Computed values

Within MS2, orthorhombic YNiGe3 (yttrium nickel germanide) (Cmmm) is found to have a volume per atom of 17.5 Å³ per atom.
monoclinic aluminum bromide (AlBr3) (P2_1/c) was studied in r²SCAN+rVV10, where its computed minimum direct energy gap equals 4.58 eV.
Within PBE0, orthorhombic neodymium orthoferrite (cell and ions relaxed in r2SCAN+U) (remark: 4f levels left out) is found to have a computed minimum direct energy gap of 4.40 eV. When it is measured, the optical gap is 2.06 eV (orthorhombic).
Within r²SCANh, monoclinic barium pentatitanate (BaTi5O11) (P2_1/c) is found to have an ion-clamped dielectric constant of 5.07.
Within HSEsol, C14 LaOs2 is found to have a lattice parameter along the a axis of 5.260 Å and a unit-cell parameter c of 9.290 Å. Measurements on LaOs2 (P63/mmc) find a = 5.419, c = 9.083 Å (MgZn2 type (C14)).
Within vdW-DF-cx, beta-iron monoboride (Pnma) is found to have a lattice parameter along the a axis of 5.355 Å, a unit-cell parameter b of 2.940 Å and a unit-cell parameter c of 3.968 Å. Experiment gives it a = 5.505 Å (powder XRD, on the paper's own axes).
half-Heusler zirconium nickel tin (F-43m) was studied in BLYP, where its B_0 equals 108 GPa.
orthorhombic SrMgSnSe4 (strontium magnesium tin selenide) (Fdd2) was studied in r²SCAN+rVV10, where its formation energy from the elements equals -1.29 eV atom⁻¹.
fluorite-type strontium chloride (Fm-3m) was studied in LDA, where its lattice parameter along the a axis equals 6.801 Å. Experimentally, it has a = 6.99 Å (CaF2 type).
B1 strontium sulfide (geometry from r2SCAN plus rVV10 nonlocal correlation) was studied in LC-ωPBE, where its computed energy band gap equals 8.30 eV. Experimentally, it has a band gap of 4.1 eV.
Heusler Ru2SnTi was studied in B3LYP, where its volume per atom equals 15.6 Å³ per atom.
hcp Ru (P63/mmc) was studied in revPBE, where its v_L equals 6.78 km/s, its speed of sound (shear) equals 3.97 km/s and its T_D equals 544 K. In experiments on Ru (P63/mmc), the longitudinal speed of sound is 6530 m/s, the transverse speed of sound is 3740 m/s (hcp) and the Debye temperature is 600 K (0 K).
Within r²SCAN+rVV10, TlHgCl3 (Pnma) is found to have a formation energy from the elements of -1.02 eV atom⁻¹.
Within r²SCANh, monoclinic copper germanium sulfide (Cc) is found to have a B_0 of 82 GPa.
monoclinic tellurium tetrachloride (TeCl4) (C2/c) was studied in SCAN, where its formation energy from the elements equals -0.77 eV atom⁻¹. Experiment gives TeCl4 (C2/c) a formation enthalpy of -323 kJ/mol, or -0.6695 eV/atom (298 K).
rock-salt SrTe (Fm-3m) was studied in HSE06, where its isotropic modulus of rigidity equals 21.7 GPa, its E_iso equals 53.7 GPa, its ν_iso equals 0.238, its elastic tensor component C11 equals 79.6 GPa, its elastic tensor component C12 equals 11.5 GPa and its elastic tensor component C13 equals 11.5 GPa.